Zn4As2Se (space group P-6m2); DFT-r2SCAN; calculated density 4.884 g/cc; mean nearest-neighbour (NN) spacing 2.376 Å; a-axis length 4.184 Å; c lattice constant 11.00 Å; average distance from the Zn site to its first coordination shell 2.487 Å
fcc Cu, (110) biaxial strain, ε = +3%; DFT-PBE; calculated density 8.481 g/cc; mean nearest-neighbour (NN) spacing 2.515 Å; shortest Cu–neighbor distance in the first coordination shell 2.515 Å; first-shell Cu bond distance (max.) 2.645 Å [measured: unstrained Cu (Fm-3m): density 8940 kg/m³ (annealed)]
Ta2O5 (space group Pmmn, No. 59); DFT (LDA); calculated density 7.863 g/cc; mean nearest-neighbour (NN) spacing 1.911 Å; a-axis length 3.794 Å; cell length b 12.87 Å; c lattice constant 3.822 Å; shortest Ta nearest-neighbor distance 1.881 Å [measured: Ta2O5 (α, tetragonal): density 8.37 g/cm³]
β′-AgZn (space group Pm-3m), +1% biaxial strain in the (001) plane; DFT-r2SCAN; calculated density 9.235 g/cc; mean nearest-neighbour (NN) spacing 2.725 Å; shortest Zn–neighbor distance in the first coordination shell 2.725 Å; first-shell Zn bond distance (max.) 2.725 Å; out-of-plane strain ε⊥ for the (001) orientation -1.576 %
GeSb2Se2Te2 (space group R-3m, No. 166); rVV10; calculated density 5.997 g/cc; mean nearest-neighbour (NN) spacing 2.959 Å; a-axis length 4.238 Å; c lattice constant 38.95 Å; average nearest-neighbor distance at the 3-coordinate Sb site 3.020 Å
BiSc3O6 (space group R3, No. 146); DFT-PBE; calculated density 5.665 g/cc; mean nearest-neighbour (NN) spacing 2.108 Å; a-axis length 5.541 Å; c lattice constant 14.55 Å; average nearest-neighbor distance at the 6-coordinate Sc site 2.147 Å
Pb2SnTiO6 (space group R3m, No. 160); DFT-PBE; calculated density 8.341 g/cc; mean nearest-neighbour (NN) spacing 2.082 Å; a-axis length 5.736 Å; c lattice constant 14.19 Å
Pd3PtNiSi5 (space group P4mm, No. 99); DFT-PBE; calculated density 8.557 g/cc; mean nearest-neighbour (NN) spacing 2.599 Å; a-axis length 3.039 Å; c lattice constant 15.00 Å; average distance from the Pd site to its first coordination shell 2.720 Å
MoTe2 (space group Pa-3, No. 205); DFT-PBEsol; calculated density 7.943 g/cc; mean nearest-neighbour (NN) spacing 2.746 Å; a-axis length 6.647 Å; average nearest-neighbor distance at the 6-coordinate Mo site 2.746 Å [measured: MoTe2 (hexagonal, P63/mmc): density 7.7 g/cm³ (298 K)]
CdS (space group P63mc); DFT-PBE; calculated density 4.584 g/cc; mean nearest-neighbour (NN) spacing 2.570 Å; a-axis length 4.201 Å; c lattice constant 13.70 Å; average nearest-neighbor distance at the 4-coordinate Cd site 2.571 Å [measured: CdS (phase not stated): density 4.82 g/cm³ (single crystal, hexagonal, class 6mm)]
CrCdSTe (space group P3m1, No. 156); DFT-PBEsol; calculated density 6.382 g/cc; mean nearest-neighbour (NN) spacing 2.634 Å; a-axis length 3.811 Å; c lattice constant 6.703 Å; average nearest-neighbor distance at the 7-coordinate Cd site 2.959 Å
ZnS (space group P63/mmc); DFT-PBE; calculated density 4.809 g/cc; mean nearest-neighbour (NN) spacing 2.562 Å; a-axis length 3.625 Å; c lattice constant 5.915 Å; shortest Zn nearest-neighbor distance 2.562 Å [measured: ZnS (wurtzite, P63mc): density 4.09 g/cm³ (natural mineral)]
B1 PbSe, (110) biaxial strain, ε = -0.8%; DFT-PBEsol; calculated density 8.464 g/cc; mean nearest-neighbour (NN) spacing 3.025 Å; shortest Se–neighbor distance in the first coordination shell 3.025 Å; first-shell Se bond distance (max.) 3.046 Å; out-of-plane strain ε⊥ for the (110) orientation 0.602 % [measured: unstrained PbSe (Fm-3m): density 8.15 g/cm³ (300 K)]
Cs4AsF (space group R-3m, No. 166); DFT-PBEsol; calculated density 4.439 g/cc; mean nearest-neighbour (NN) spacing 3.105 Å; a-axis length 6.327 Å; c lattice constant 20.25 Å; average distance from the Cs site to its first coordination shell 3.566 Å
TaVO5 (space group Cmmm, No. 65); DFT-PBE; calculated density 4.212 g/cc; mean nearest-neighbour (NN) spacing 1.844 Å; a-axis length 7.348 Å; cell length b 9.238 Å; c lattice constant 7.245 Å; average nearest-neighbor distance at the 5-coordinate V site 1.845 Å
BaSrTi2O6 (space group P4/mmm, No. 123); DFT-PBE; calculated density 5.461 g/cc; mean nearest-neighbour (NN) spacing 2.156 Å; a-axis length 5.640 Å; c lattice constant 3.983 Å; average nearest-neighbor distance at the 6-coordinate Ti site 1.993 Å
gray selenium (Se); DFT-PBEsol; calculated density 5.472 g/cc; mean nearest-neighbour (NN) spacing 2.442 Å; a-axis length 4.025 Å; c lattice constant 5.125 Å; average nearest-neighbor distance at the 2-coordinate Se site 2.442 Å [measured: density 4.81 g/cm³ (hexagonal chains, 298 K), a = 4.36 Å (hexagonal, 298 K)]
Si (space group Pm-3m); DFT-PBE; calculated density 2.870 g/cc; mean nearest-neighbour (NN) spacing 2.533 Å; a-axis length 2.533 Å; average nearest-neighbor distance at the 6-coordinate Si site 2.533 Å [measured: Si (diamond type, Fd-3m): density 2.33 g/cm³]
K2TiCl4Br2 (space group Imm2); DFT-PBEsol; calculated density 2.911 g/cc; mean nearest-neighbour (NN) spacing 2.624 Å; a-axis length 7.098 Å; cell length b 9.752 Å; c lattice constant 7.048 Å; average nearest-neighbor distance at the 12-coordinate K site 3.509 Å
MnPtGa (space group F-43m); DFT-PBEsol (remark: not the ground state); calculated density 10.35 g/cc; mean nearest-neighbour (NN) spacing 2.554 Å; a-axis length 5.897 Å; average nearest-neighbor distance at the 4-coordinate Ga site 2.554 Å [measured: a = 6.15 Å (C1_b half-Heusler, 298 K)]
Cu2ZnHfO4 (space group P-3m1, No. 164); DFT-PBE; calculated density 6.915 g/cc; mean nearest-neighbour (NN) spacing 1.903 Å; a-axis length 3.237 Å; c lattice constant 11.51 Å; average nearest-neighbor distance at the 6-coordinate Hf site 2.128 Å
Mg4Al6O12S (space group I-43m, No. 217); DFT-PBE; calculated density 2.506 g/cc; mean nearest-neighbour (NN) spacing 1.845 Å; a-axis length 8.620 Å; average nearest-neighbor distance at the 3-coordinate Mg site 1.994 Å
Al3N2As (space group P3m1); DFT-PBE; calculated density 3.648 g/cc; mean nearest-neighbour (NN) spacing 1.999 Å; a-axis length 3.322 Å; c lattice constant 8.755 Å; average nearest-neighbor distance at the 4-coordinate As site 2.388 Å
stannite Ag2ZnSiS4; DFT-r2SCAN; calculated density 4.381 g/cc; mean nearest-neighbour (NN) spacing 2.269 Å; a-axis length 5.254 Å; c lattice constant 12.01 Å; average nearest-neighbor distance at the 4-coordinate Si site 2.141 Å [measured: Ag2ZnSiS4 (monoclinic, Pc): density 4.366 g/cm³ (calculated from X-ray cell)]
PbGeSSe (space group Pmn2_1, No. 31); rev-vdW-DF2; calculated density 6.500 g/cc; mean nearest-neighbour (NN) spacing 2.732 Å; a-axis length 4.075 Å; cell length b 11.65 Å; c lattice constant 4.205 Å; average nearest-neighbor distance at the 3-coordinate Pb site 2.911 Å
B1 NbC; DFT-PBE; calculated density 7.731 g/cc; mean nearest-neighbour (NN) spacing 2.242 Å; a-axis length 4.484 Å; average nearest-neighbor distance at the 6-coordinate Nb site 2.242 Å [measured: density 7.6 g/cm³ (given as specific gravity), a = 4.461 Å (γ, fcc (rock-salt))]
Y3AlN4 (space group I4/mmm, No. 139), Immm ordered phase, 50% dissimilar pairs; DFT-PBEsol; calculated density 5.430 g/cc; mean nearest-neighbour (NN) spacing 2.195 Å; a-axis length 6.716 Å; c lattice constant 9.485 Å
Ruddlesden-Popper Sr2MoO4; DFT-PBEsol; calculated density 5.757 g/cc; mean nearest-neighbour (NN) spacing 2.120 Å; a-axis length 3.879 Å; c lattice constant 12.85 Å; average nearest-neighbor distance at the 6-coordinate Mo site 1.993 Å [measured: a = 3.917, c = 12.859 Å (K2NiF4 type, tetragonal, powder X-ray diffraction)]
CdMgSSe (space group Pmm2); DFT-PBEsol; calculated density 4.077 g/cc; mean nearest-neighbour (NN) spacing 2.503 Å; a-axis length 4.161 Å; cell length b 4.167 Å; c lattice constant 5.820 Å; average nearest-neighbor distance at the 4-coordinate Mg site 2.509 Å
Mg3As2 (space group Pn-3m, No. 224); DFT-PBEsol; calculated density 3.161 g/cc; mean nearest-neighbour (NN) spacing 2.668 Å; a-axis length 6.163 Å; average nearest-neighbor distance at the 4-coordinate Mg site 2.668 Å [measured: a = 6.1 Å (diffraction); Mg3As2 (phase not stated): density 3.148 g/cm³ (298 K, cubic)]
2H-SiC (space group P63mc), started as wurtzite; DFT-PBEsol; calculated density 3.220 g/cc; mean nearest-neighbour (NN) spacing 1.883 Å; a-axis length 3.076 Å; c lattice constant 5.048 Å; shortest Si nearest-neighbor distance 1.883 Å [measured: density 3.2 g/cm³ (2H wurtzite, single crystal, X-ray density, X-ray diffraction), a = 3.082, c = 5.039 Å (α, hexagonal)]
InGaPSb (space group P3m1, No. 156); DFT-PBEsol; calculated density 5.206 g/cc; mean nearest-neighbour (NN) spacing 2.482 Å; a-axis length 4.224 Å; c lattice constant 6.961 Å; average nearest-neighbor distance at the 4-coordinate P site 2.523 Å